DFT results

DFT (r2SCAN) predicts that B2 TiRh [Pm-3m, no. 221] has a volume of 14.8 Å³ per atom. When TiRh (P4/mmm) is measured, the volume is 14.60 Å³/atom (diffraction).
DFT (PBEsol) gives B33 CuZr (-3% biaxial strain in the (100) plane) a volume of 16.6 Å³ per atom.